DFT results

crystal & space group & system & functional & remark & result & measured \\
\hline
VNi2 & I4/mmm & - & PBEsol & doubtful: it relaxed to a cell whose proportions differ from the given one's by over 8% & mean atomic volume 11.2 Å^3/atom & VNi2 (Immm): volume = 11.57 Å³/atom (diffraction) \\
AgTaO$_3$ (silver tantalate) & C2/m, No. 12 & - & HISS & - & calculated E$_{gap}$ 3.98 eV & - \\
Ga$_2$AlN$_3$ & Imm2, No. 44 & - & HSE06 & - & calculated E$_{gap}$ 3.77 eV & Ga2AlN3 (alloy, P63mc): band gap = 4.09 eV (film, photoluminescence peak) \\
ZrLiNO & Pmmn, No. 59 & in the LiTiNO lattice & DD-PBE0 & doubtful: a control may not isolate what it is meant to, or may not be quite as described & calculated E$_{gap}$ 1.77 eV & - \\
AlGa$_5$InP$_7$ & R3m, No. 160 & - & PBEsol & - & mean atomic volume 20.9 Å^3/atom & - \\
tetragonal As4 Be1 Pb1 Sn1 Zn1 & I-4 & - & BEEF-vdW & - & mean atomic volume 25.6 Å^3/atom & - \\
AlSiP & P3m1, No. 156 & biaxial ε$_∥$ = -4.5%, (0001) plane & rSCAN & - & mean atomic volume 19.1 Å^3/atom & - \\
K$_2$Mg$_2$SbBi & P4mm, No. 99 & - & PBEsol & without LO-TO splitting & highest optical phonon frequency at Γ 257 cm⁻¹ & - \\
In$_2$Te$_2$BrI & Cm, No. 8 & - & LDA & - & calculated E$_{gap}$ 1.06 eV & - \\
Mo$_2$CSi & Imm2, No. 44 & - & PET-MAD-S 1.6 (machine-learned potential) & - & mean atomic volume 12.0 Å^3/atom & - \\
YAlN2 & P3m1 & +3% uniaxial strain along [1-100], other dimensions held & DD-RSH-CAM & - & calculated lowest direct bandgap 3.574 eV & - \\
HfAg$_2$Sr$_2$Se$_5$ & C2/m, No. 12 & - & PBEsol & - & E$_{form}$ -1.22 eV/atom & - \\
Sn$_2$HgMgAs$_3$P & P1, No. 1 & biaxial ε$_∥$ = +0.75%, (001) plane & PBEsol & - & lowest q = 0 optical phonon frequency ν$_{opt}$ (minus sign if imaginary) 37.21 cm⁻¹ & - \\
Ba4SrTe5 & R-3m & +3.6% uniaxial strain along [0001], other dimensions held & SevenNet-0 (machine-learned potential) & without LO-TO splitting & highest optical phonon frequency at Γ 117 cm⁻¹ & - \\
ZnHgCdMgTe$_4$ & Pm, No. 6 & - & HSE06 & - & mean atomic volume 33.3 Å^3/atom & - \\
Mg$_3$SrSi$_2$ & Pn-3m, No. 224 & - & PBEsol+D3(BJ) & doubtful: it includes the strain energy of another functional's geometry & enthalpy of mixing ΔH$_{mix}$ from the Fm-3m end members Mg$_2$Si and Sr$_2$Si 153.5 meV atom⁻¹ & - \\
Sn$_2$CdPbSb$_4$ & I-4, No. 82 & biaxial ε$_∥$ = -0.8%, (001) plane & PBEsol & - & D(E) averaged from about 0.2 eV below to about 0.2 eV above E$_F$ 0.445 states/eV per atom; strain energy E$_s$ 0.431 meV atom⁻¹; average in-plane stress (tensile positive) -0.218 GPa & - \\
AlIn$_2$As$_3$ & P-3m1, No. 164 & - & PET-MAD-S 1.6 (machine-learned potential) & - & Voigt–Reuss–Hill shear modulus 32.34 GPa; VRH-averaged elastic modulus E 84.00 GPa; stiffness matrix element C11 113.9 GPa; stiffness matrix element C12 42.64 GPa; stiffness matrix element C13 50.71 GPa; stiffness matrix element C33 110.0 GPa & - \\
Li$_5$NCl$_2$ & Immm, No. 71 & - & HSE06 & - & calculated E$_{gap}$ 3.51 eV & - \\
15R-zinc monosulfide & R3m, No. 160 & - & PBEsol & - & lowest q = 0 optical phonon frequency ν$_{opt}$ (minus sign if imaginary) 48.22 cm⁻¹; mean high-frequency relative permittivity 6.037; mean long-wavelength refractive index 2.457; linear birefringence (e-ray index minus o-ray index) 0.021 & ZnS (F-43m): refractive index = 2.364 (at 600 nm, minimum deviation in a prism); ZnS (phase not stated): electronic permittivity = 5.07 (300 K); ZnS (wurtzite, P63mc): size of the birefringence = 0.02 \\
Pb2CdSn2S5 & R-3m & +1.5% biaxial strain in the (0001) plane, other dimensions held & PBEsol & - & strain energy E$_s$ 4.689 meV atom⁻¹; average in-plane stress (tensile positive) 2.050 GPa & - \\
BiSbSeTe$_2$ & R-3m, No. 166 & - & HSE06 & doubtful: it includes the strain energy of another functional's geometry & E$_{form}$ -0.24 eV/atom & - \\
Pt$_4$VMnMo$_2$ & Cmmm, No. 65 & - & PBEsol & - & mean atomic volume 14.3 Å^3/atom & - \\
ordered Hf$_{0.5}$Ti$_{0.5}$Ru & Fm-3m, No. 225 & biaxial ε$_∥$ = +1.2%, (001) plane & LDA & doubtful & mean Fermi velocity ⟨v$_F$⟩ 4.323 10⁵ m/s & - \\